[Slack's formula on r2SCAN+U's elastic constants] Cs4KNiO4 (space group P21/c, #14): κL (Slack, 300 K) = 0.1 W/(m·K)
[Slack's formula on r2SCAN's elastic constants] delafossite CuAlO2 (space group R-3m, #166): κL (Slack, 300 K) = 21.1 W/(m·K) [measured: thermal conductivity 3.5 W/(m K) (delafossite, 298 K, bulk material)]
[Slack's formula on r2SCAN's elastic constants] thortveitite-type Lu2Si2O7: κL (Slack, 300 K) = 7.2 W/(m·K) [measured: thermal conductivity 8.7 W/(m K) (polycrystal, 295 K, steady-state thermoreflectance)]
[Slack's formula on r2SCAN's elastic constants] ordered Ga0.5Al1.5O3 (space group Cm, #8): κL (Slack, 300 K) = 19.0 W/(m·K)
[Slack's formula on r2SCAN's elastic constants] Li8ZrW6N12 (space group P-31m): κL (Slack, 300 K) = 22.9 W/(m·K)
[Slack's formula on r2SCAN's elastic constants] BeB2S4 (space group I-4, #82): κL (Slack, 300 K) = 42.7 W/(m·K)
[Slack's formula on r2SCAN's elastic constants] HgGaAlSiAs4 (space group I-4): κL (Slack, 300 K) = 7.5 W/(m·K)
[Slack's formula on r2SCAN+rVV10's elastic constants] CdAl2SiN4 (space group Pmn21): κL (Slack, 300 K) = 18.0 W/(m·K)
[Slack's formula on r2SCAN's elastic constants] Pt6AsS11 (space group P2/m, #10): κL (Slack, 300 K) = 0.9 W/(m·K)
[Slack's formula on r2SCAN's elastic constants] BeGa2GeN4 (space group P-42m, #111): κL (Slack, 300 K) = 37.5 W/(m·K)
[Slack's formula on r2SCAN+rVV10's elastic constants] WMoTe2S2 (space group Pmc21, #26): κL (Slack, 300 K) = 4.9 W/(m·K)
[Slack's formula on r2SCAN's elastic constants] MgGa2GeN4 (space group Pmn21, #31): κL (Slack, 300 K) = 15.2 W/(m·K)
[Slack's formula on r2SCAN's elastic constants] Y2Si7O2 (space group R-3m, #166): κL (Slack, 300 K) = 10.6 W/(m·K)
[Slack's formula on r2SCAN+U's elastic constants] WO2 (space group Fm-3m, #225): κL (Slack, 300 K) = 84.0 W/(m·K)
[Slack's formula on r2SCAN's elastic constants] PON (space group I41/a, #88): κL (Slack, 300 K) = 21.7 W/(m·K)
[Slack's formula on r2SCAN's elastic constants] trirutile ZnSb2O6: κL (Slack, 300 K) = 8.9 W/(m·K)